Within vdW-DF3-opt2, orthorhombic potassium thioantimonate (remark: without LO-TO splitting) is found to have a highest optical phonon frequency at Γ of 357 cm⁻¹. In the lab, it shows a highest zone-centre phonon of 390 cm⁻¹ (powder, Raman).

xenotime yttrium phosphate was studied in PET-OMAD, harmonic, on a structure that the potential relaxed and DFT didn't (remark: without LO-TO splitting), where its highest optical phonon frequency at Γ equals 1028 cm⁻¹. Experiment gives it a highest zone-centre phonon of 1058 cm⁻¹ (Raman).

Sr-122 (SrFe2As2) (I4/mmm) was studied in HSEsol (remark: without LO-TO splitting), where its highest optical phonon frequency at Γ equals 259 cm⁻¹. In the lab, it shows a highest zone-centre phonon of 264 cm⁻¹ (tetragonal ThCr2Si2 type, 300 K, polarized Raman scattering).

rock-salt cobalt(II) oxide was studied in PBE+U (remark: without LO-TO splitting), where its highest optical phonon frequency at Γ equals 332 cm⁻¹. As measured, CoO (Fm-3m) has a highest zone-centre phonon of 336 cm⁻¹ (at room temperature, by infrared reflectivity, on a single crystal).

zero-dimensional perovskite tetracesium lead hexabromide was studied in B3LYP (remark: without LO-TO splitting), where its highest optical phonon frequency at Γ equals 115 cm⁻¹. Measurements on Cs4PbBr6 (R-3c) find a highest zone-centre phonon of 126 cm⁻¹ (film, Raman spectroscopy).

skutterudite cobalt triantimonide was studied in HSE06+D3 (remark: without LO-TO splitting), where its highest optical phonon frequency at Γ equals 307 cm⁻¹. When it is measured, the highest zone-centre phonon is 275 cm⁻¹ (skutterudite, infrared-active Fu mode, far-infrared reflection).

olivine lithium nickel phosphate was studied in LAK (remark: without LO-TO splitting), where its highest optical phonon frequency at Γ equals 1134 cm⁻¹.

Within LDA, cubic magnesium silicide (remark: without LO-TO splitting) is found to have a highest optical phonon frequency at Γ of 287 cm⁻¹. In experiments on it, the highest zone-centre phonon is 267 cm⁻¹ (at 300 K).

Within r²SCAN-L, chalcostibite copper antimony disulfide (remark: without LO-TO splitting) is found to have a highest optical phonon frequency at Γ of 332 cm⁻¹. In the lab, CuSbS2 (orthorhombic chalcostibite, Pnma) shows a highest zone-centre phonon of 332 cm⁻¹ (film, Raman spectroscopy).

Within r²SCAN0, orthorhombic aluminum tungstate (remark: without LO-TO splitting) is found to have a highest optical phonon frequency at Γ of 1102 cm⁻¹.

Within r²SCAN+D4, titanium aluminum carbide 312 (Ti3AlC2) (P6_3/mmc) (remark: without LO-TO splitting) is found to have a highest optical phonon frequency at Γ of 677 cm⁻¹. In the lab, it shows a highest zone-centre phonon of 663 cm⁻¹ (by Raman scattering).

epsilon-iron monosilicide was studied in PBEsol (remark: without LO-TO splitting), where its highest optical phonon frequency at Γ equals 479 cm⁻¹. Experimentally, it has a highest zone-centre phonon of 436 cm⁻¹ (cubic B20, Raman scattering).

Within r²SCAN+rVV10, zinc-blende ZnS (F-43m) (remark: without LO-TO splitting) is found to have a highest optical phonon frequency at Γ of 279 cm⁻¹. Experimentally, it has a highest zone-centre phonon of 276.9 cm⁻¹ (inelastic neutron scattering at room temperature).

Within r²SCAN+U, magnetite (ferroferric oxide) (Fd-3m) (remark: without LO-TO splitting) is found to have a highest optical phonon frequency at Γ of 680 cm⁻¹. Experimentally, it has a highest zone-centre phonon of 664.9 cm⁻¹ (magnetite, A1g Raman mode, Lorentzian fit, Raman spectroscopy).

1T-tin disulfide was studied in r²SCAN0 (remark: without LO-TO splitting), where its highest optical phonon frequency at Γ equals 359 cm⁻¹. In the lab, SnS2 (P-3m1) shows a highest zone-centre phonon of 339 cm⁻¹ (single crystal, room-temperature far-infrared reflectivity).

Within SCAN, MnWO4 (P2/c) (remark: without LO-TO splitting) is found to have a highest optical phonon frequency at Γ of 853 cm⁻¹. In experiments on it, the highest zone-centre phonon is 885 cm⁻¹ (Raman scattering).

zircon-type scandium phosphate (I4_1/amd) was studied in PBE (remark: without LO-TO splitting), where its highest optical phonon frequency at Γ equals 1033 cm⁻¹.

Within HSEsol, zincite (zinc oxide) (remark: without LO-TO splitting) is found to have a highest optical phonon frequency at Γ of 566 cm⁻¹. When it is measured, the highest zone-centre phonon is 552 cm⁻¹ (the silent B1 mode, at 10 K, by inelastic neutron scattering, on a single crystal).

9R-barium ruthenate was studied in BEEF-vdW (remark: without LO-TO splitting), where its highest optical phonon frequency at Γ equals 606 cm⁻¹. When it is measured, the highest zone-centre phonon is 625 cm⁻¹ (9-layer polytype, single crystal, 300 K, Raman scattering).

Within PBE+D3, cubic tin(II) telluride (remark: without LO-TO splitting) is found to have a highest optical phonon frequency at Γ of 35 cm⁻¹. In the lab, SnTe (Fm-3m) shows a zone-centre TO phonon of 3.2 meV, or 25.8 cm⁻¹ (rock salt, 4 K).

Within RPBE, zinc-blende boron phosphide (F-43m) (remark: without LO-TO splitting) is found to have a highest optical phonon frequency at Γ of 791 cm⁻¹. Measurements on BP (F-43m) find a highest zone-centre phonon of 794 cm⁻¹ (zinc blende, 300 K, Raman scattering).

Within LDA, ilmenite-type cobalt(II) titanate (remark: without LO-TO splitting) is found to have a highest optical phonon frequency at Γ of 617 cm⁻¹. Experiment gives it a highest zone-centre phonon of 693 cm⁻¹ (ilmenite, single crystal, 300 K, polarized Raman scattering).

Within SCAN, 1T-zirconium disulfide (P-3m1) (remark: without LO-TO splitting) is found to have a highest optical phonon frequency at Γ of 327 cm⁻¹. Measurements on ZrS2 (P-3m1) find a highest zone-centre phonon of 335 cm⁻¹ (Raman at room temperature).

Within r2SCAN, perovskite KCoF3 (Pm-3m) (remark: without LO-TO splitting) is found to have a highest optical phonon frequency at Γ of 438 cm⁻¹. In experiments on KCoF3 (Pm-3m), the highest zone-centre phonon is 423 cm⁻¹ (at room temperature, by infrared reflectivity, on a single crystal).

EuKGeS4 (P2_1) was studied in r2SCAN (remark: without LO-TO splitting), where its highest optical phonon frequency at Γ equals 405 cm⁻¹.

Within PBE0, tetragonal barium tungstate (remark: without LO-TO splitting) is found to have a highest optical phonon frequency at Γ of 959 cm⁻¹. When it is measured, the highest zone-centre phonon is 925 cm⁻¹ (spontaneous Raman).

calcite-type FeBO3 (R-3c) was studied in PBE+D3 (remark: D3 may have made this false; without LO-TO splitting), where its highest optical phonon frequency at Γ equals 1173 cm⁻¹.

3R-cuprous chromite was studied in BEEF-vdW (remark: without LO-TO splitting), where its highest optical phonon frequency at Γ equals 639 cm⁻¹. Measurements on it find a highest zone-centre phonon of 702.7 cm⁻¹ (3-layer polytype, powder, Raman).

Within r²SCAN+D3, ceria (cerium dioxide) (Fm-3m) (remark: without LO-TO splitting) is found to have a highest optical phonon frequency at Γ of 440 cm⁻¹. When it is measured, the highest zone-centre phonon is 465 cm⁻¹ (fluorite).

cubic STO was studied in r2SCAN (remark: without LO-TO splitting), where its highest optical phonon frequency at Γ equals 536 cm⁻¹. Measurements on SrTiO3 (Pm-3m) find a highest zone-centre phonon of 546.1 cm⁻¹ (cubic perovskite, single crystal, 300 K, FTIR reflectivity).

Within vdW-DF-cx, V2GeC MAX phase (remark: without LO-TO splitting) is found to have a highest optical phonon frequency at Γ of 690 cm⁻¹.

bismuthinite (bismuth(III) sulfide) (Pnma) was studied in OFR2 (remark: without LO-TO splitting), where its highest optical phonon frequency at Γ equals 297 cm⁻¹.